1. Li6NAs (space group P-6m2): PBEsol volume 12.2 Å³ per atom
2. NbW3O8 (space group Cm): MACE-MPA-0 (machine-learned potential) shear modulus (Hill average) 36.57 GPa, Young's modulus (Hill average) 99.78 GPa, Poisson's ratio (Hill average) 0.364, longitudinal speed of sound in a polycrystal 4.873 km/s, transverse speed of sound in a polycrystal 2.251 km/s, elastic Debye temperature 307.4 K
3. Al6As2PSb3 (space group No. 157): r2SCAN volume 25.6 Å³ per atom
4. Ge2BiSb3Se8 (space group No. 8): GLLB-SC hole mass (harmonic mean over directions) 0.310 m_e
5. MoCo2Ge (space group No. 225): PET-OMat-S (machine-learned potential) elastic constant C11 80.76 GPa, elastic constant C12 259.8 GPa, elastic constant C44 52.91 GPa
6. ZnGeN2 (space group R3m): AM05 volume 11.7 Å³ per atom [lab value: ZnGeN2 (Pna21): volume 11.40 Å³/atom (diffraction)]
7. FeAlO3 (space group No. 155): PBEsol (remark: not the ground state) volume 9.3 Å³ per atom [lab value: FeAlO3 (Pna21): volume 9.82 Å³/atom (30 K, diffraction)]
8. CsPbI2Br (space group No. 47), started as P21/m: revPBE+D3 energy relative to the Pmmm structure -0.01 meV/atom
9. EuYbMg4Bi4 (space group No. 12): SevenNet-0 (machine-learned potential) formation energy -0.55 eV per atom
10. SnZrTi2O8 (space group No. 25): RPBE (remark: doubtful: it includes the strain energy of another functional's geometry) formation energy -2.57 eV per atom
11. δ-tungsten mononitride (space group No. 187): SevenNet-l3i5 (machine-learned potential) lowest optical phonon at the zone centre (negative if imaginary) 216.5 cm⁻¹
12. Sr2CuO2I2, two-dimensional crystal, -0.5% biaxial strain in its plane: PBE work function 6.07 eV